- GaAlO3 (R-3): DFT (PBE) computed band gap Eg 3.78 eV [observed: GaAlO3 (alloy, R-3c): band gap 6.45 eV (film, XPS energy-loss onset)]